crystal	symmetry	case	method	volume [Å³/atom]	lab value
KAgTe	No. 129	-	DFT-PBEsol	29.3	-
Pb₄CdSeTe₄	No. 160	-	GFN1-xTB (tight binding)	29.1	-
zinc-blende CdSe	-	-	revPBE+D3(BJ)	28.3	CdSe (P63mc): volume 28.05 Å³/atom (diffraction)
Na3YBr6	Fm-3m	at 4 GPa	DFT-r2SCAN	29.9	-